DFT results

Compound; Space group; System; Theory; Remark; Result; measured
La3CuSnSe7; P63; under biaxial strain of -2.4% in the (0001) plane; MACE-MPA-0 (machine-learned potential); -; "E(ε) − E(0) 3.828 meV atom⁻¹; avg. in-plane stress (+ = tension) -0.781 GPa"; -
Ni3Au3Pd2; C222; -; WC; -; total magnetic moment per atom 0.24 μB/atom; -
K3As; P63/mmc; -; HSE06@PBE; -; theoretical band-gap energy 0.78 eV; -
KAs3; I4/mcm; -; DFT-r2SCAN; "doubtful: it relaxed to a cell whose proportions differ from the given one's by over 8%; without LO-TO splitting"; top zone-centre optical mode 426 cm^-1; -
La2ZnTiO6 (lanthanum zinc titanate); R-3; -; DFT (LDA); -; theoretical min. direct gap 2.957 eV; La2ZnTiO6 (P21/c): band gap 3.9 eV (powder, diffuse reflectance)
LaBr2I; R-3m; -; DFT (LDA); -; formation enthalpy -2.05 eV per atom; -
ordered SrNiSi2.5Ge0.5; Amm2; -; HSE12s; -; V/N 17.2 Å^3/atom; -
Na2Li2CaP2; R-3m; on the lattice of Na2Li2SrP2; DFT-PBEsol; doubtful; static ε_r 18.3; -
Zr3B4; Immm; -; DFT-PBEsol; -; frequency of the lowest Γ-point optical mode (negative values denote imaginary frequencies) 190.3 cm^-1; -
Li3Zn; P4/mmm; -; DFT-PBEsol; -; formation enthalpy -0.06 eV per atom; -
NbIrCo; P63/mmc; under 4 GPa; r²SCAN+SOC; -; N(E) within ~0.2 eV of E_F 0.725 states/eV per atom; -
TiHf2S4Se2; P-3m1; -; DFT-HSE06; doubtful; effective mass of electrons 1.05 m0; -